DFT results

Ti3W5 (space group Cmmm) / DFT-r2SCAN / total EPC strength λ: 0.808 / mean free path l_e of conduction electrons at 300 K: 3.332 nm
LuPd2Sn (space group Fm-3m), on the lattice of ScPd2Sn / DFT-PBEsol / total EPC strength λ: 0.613 / mean free path l_e of conduction electrons at 300 K: 4.704 nm [experiment: unstrained LuPd2Sn (Fm-3m): electron–phonon coupling constant = 0.58 (polycrystal, by McMillan's formula, inverted McMillan formula from Tc and the Debye temperature)]
Nb3Cu (space group Cmmm, #65), keeping the Nb3Pd lattice / DFT-r2SCAN / total EPC strength λ: 0.715 / mean free path l_e of conduction electrons at 300 K: 3.866 nm
TaV3CN (space group Cm, #8) / DFT-PBEsol (remark: doubtful: the cells may differ in a second way, such as a distortion that only some of them made, so their differences needn't come from the stated change) / total EPC strength λ: 0.322 / mean free path l_e of conduction electrons at 300 K: 6.384 nm
Zr6PtCu (space group Pm-3, #200) / DFT-r2SCAN (remark: doubtful) / total EPC strength λ: 1.387 / mean free path l_e of conduction electrons at 300 K: 1.237 nm
TiMo (space group Fd-3m) / DFT-r2SCAN / total EPC strength λ: 1.159 / mean free path l_e of conduction electrons at 300 K: 1.740 nm
Zr6GaSi (space group Pm-3, #200) / DFT-r2SCAN (remark: doubtful) / total EPC strength λ: 1.081 / mean free path l_e of conduction electrons at 300 K: 1.264 nm
CaLaIrGa (space group Amm2) / DFT-r2SCAN / total EPC strength λ: 0.461 / mean free path l_e of conduction electrons at 300 K: 3.851 nm
ZnCuAl (space group Ama2, #40), keeping the AuCuAl lattice / DFT-PBEsol / total EPC strength λ: 0.330 / mean free path l_e of conduction electrons at 300 K: 12.68 nm
Ag2Al (space group Cmcm, #63) / DFT-r2SCAN / total EPC strength λ: 0.328 / mean free path l_e of conduction electrons at 300 K: 16.07 nm
Ba2AlSi (space group Amm2, #38) / DFT-r2SCAN (remark: doubtful) / total EPC strength λ: 0.922 / mean free path l_e of conduction electrons at 300 K: 2.005 nm
NiAuIn (space group F-43m, #216) / DFT-r2SCAN / total EPC strength λ: 0.294 / mean free path l_e of conduction electrons at 300 K: 13.30 nm
ZrNi4Ag (space group F-43m, #216) / DFT-PBEsol / total EPC strength λ: 0.139 / mean free path l_e of conduction electrons at 300 K: 9.674 nm
ordered Ti0.5Hf0.5Si (space group Pmc21, #26), keeping the TiNbSi2 lattice / DFT-r2SCAN / total EPC strength λ: 0.126 / mean free path l_e of conduction electrons at 300 K: 18.20 nm
TiGe2 (titanium digermanide) (space group Fddd, #70), keeping the TiSi2 lattice / DFT-PBEsol / total EPC strength λ: 0.227 / mean free path l_e of conduction electrons at 300 K: 15.01 nm
NbMo (space group Fd-3m), on the lattice of VMo / DFT-r2SCAN / total EPC strength λ: 0.308 / mean free path l_e of conduction electrons at 300 K: 16.95 nm
ScW2B4 (space group Immm) / DFT-r2SCAN / total EPC strength λ: 0.369 / mean free path l_e of conduction electrons at 300 K: 11.55 nm
HfV3N4 (space group Pmm2, #25) / DFT-r2SCAN / total EPC strength λ: 0.702 / mean free path l_e of conduction electrons at 300 K: 2.031 nm
V3Au (space group Cmmm, #65) / DFT-r2SCAN / total EPC strength λ: 1.244 / mean free path l_e of conduction electrons at 300 K: 2.318 nm
CrB-type vanadium monoboride / DFT-r2SCAN / total EPC strength λ: 0.200 / mean free path l_e of conduction electrons at 300 K: 14.55 nm
Nb3Ru (space group Fm-3m, #225) / DFT-r2SCAN / total EPC strength λ: 0.298 / mean free path l_e of conduction electrons at 300 K: 11.46 nm
CaScNi2Al4 (space group Amm2, #38), keeping the YScNi2Al4 lattice / DFT-PBEsol / total EPC strength λ: 0.313 / mean free path l_e of conduction electrons at 300 K: 6.689 nm
Ru2IrNi2Al5 (space group P4mm, #99), uniaxial strain ∥ [100]: +1.5% / DFT-PBEsol / total EPC strength λ: 0.264 / mean free path l_e of conduction electrons at 300 K: 11.60 nm
Zr3WSi2 (space group Fmm2, #42) / DFT-r2SCAN / total EPC strength λ: 0.406 / mean free path l_e of conduction electrons at 300 K: 4.681 nm